Rb4ICl7 [Amm2] by MACE-MPA-0 (machine-learned potential) -> cell volume per atom 39.5 Å^3/atom
Ti3AlC [R-3m] by r²SCAN -> cell volume per atom 14.5 Å^3/atom
Mg3IrAu2 [P4/mmm] by PBEsol -> cell volume per atom 16.3 Å^3/atom
Bi2CuO4 [I4/mmm] by r²SCAN -> cell volume per atom 13.7 Å^3/atom [experiment: Bi2CuO4 (P4/ncc): volume = 14.96 Å³/atom (2 K, diffraction)]
Cu3AgIn4Te8 [R3m] by PBEsol -> cell volume per atom 30.3 Å^3/atom
ZrTi2C3 [I4/mmm] by PET-MAD-S 1.6 (machine-learned potential) -> cell volume per atom 11.3 Å^3/atom
Zr4Al [I4/m] by EAM (force field) -> cell volume per atom 22.6 Å^3/atom
ZrNb2WS8 [Pmm2] by rev-vdW-DF2 -> cell volume per atom 19.7 Å^3/atom
Cr8Ni [C2/m] by PET-OMat-S (machine-learned potential) -> cell volume per atom 11.5 Å^3/atom
YGaGe [P3m1] by r²SCAN+D3(BJ)-ATM -> cell volume per atom 20.7 Å^3/atom
Ti2Ag3 [I4/mmm] by MACE-MPA-0 (machine-learned potential) -> cell volume per atom 17.6 Å^3/atom
GeBi2Te4 [C2/m] by rev-vdW-DF2 -> cell volume per atom 32.6 Å^3/atom [experiment: GeBi2Te4 (R-3m): volume = 29.61 Å³/atom (diffraction)]
Ba3Ca3Mg2 [C2/m] by r²SCAN -> cell volume per atom 45.2 Å^3/atom
BaMnP2O7 [P-1] by PBEsol -> cell volume per atom 13.3 Å^3/atom
Ba2Sr2Ir2O9 [P-3m1] by MACE-MPA-0 (machine-learned potential) -> cell volume per atom 16.7 Å^3/atom
Ni2Si [Fm-3m] by MACE-MPA-0 (machine-learned potential) -> cell volume per atom 12.6 Å^3/atom [experiment: Ni2Si (P63/mmc): volume = 10.51 Å³/atom (diffraction)]
InBi3SSeTe4 [Cm] by r²SCAN+D3(BJ) -> cell volume per atom 31.6 Å^3/atom
SrAl2Ge2O8 [P-3] by SevenNet-l3i5 (machine-learned potential) -> cell volume per atom 15.1 Å^3/atom
YB2C2 [I4/mcm] by PET-OMAD-S (machine-learned potential) -> cell volume per atom 10.0 Å^3/atom
NdSF [P4/nmm] by SevenNet-0 (machine-learned potential) -> cell volume per atom 18.2 Å^3/atom [experiment: volume = 17.76 Å³/atom (diffraction)]
CuB2C8N8 [C2/m] by r²SCAN+D3(BJ) -> cell volume per atom 14.8 Å^3/atom
La2NiSn4 [Amm2] by r²SCAN -> cell volume per atom 26.4 Å^3/atom
TiAg5 [P4/mmm] by HSE06 -> cell volume per atom 17.5 Å^3/atom
LaAlSiO5 [C2/c] by PBEsol -> cell volume per atom 11.4 Å^3/atom